First-principles data

compound & symmetry & case & functional & remark & result & observed \\
\hline
CdCuGe$_2$P$_3$As & P1 & - & r2SCAN & - & density of states within about 0.2 eV of the Fermi energy 0.490 states/eV per atom & - \\
Na$_3$TaF$_8$ & C2/c & (100) biaxial strain, ε = -2% & PET-OMat-S+D3(BJ) (machine-learned potential) & - & atomic volume 12.2 Å³/atom & unstrained Na3TaF8 (C2/c): volume = 12.42 Å³/atom (diffraction) \\
Ag$_5$Al & Cmmm & - & PBEsol & - & density of states within about 0.2 eV of the Fermi energy 0.290 states/eV per atom & - \\
La4RhAg2In & R-3m & - & OFR2 & - & density of states within about 0.2 eV of the Fermi energy 0.716 states/eV per atom & - \\
NiVO$_4$ & C2/m & uniaxial strain ∥ [010]: -1.5% & HSE06 & doubtful & calculated energy gap 1.16 eV & - \\
tetragonal SrSnO$_3$ & - & - & PBEsol & - & median optical transition energy 8.492 eV & - \\
TaFe$_3$ & Pm-3m & - & PBEsol & - & total magnetic moment per atom 0.71 μB/atom & - \\
Pb$_2$Sn$_2$MgS$_5$ & R3m & at p = 4 GPa & HSE06 & - & density of states within about 0.2 eV of the Fermi energy 0.015 states/eV per atom & - \\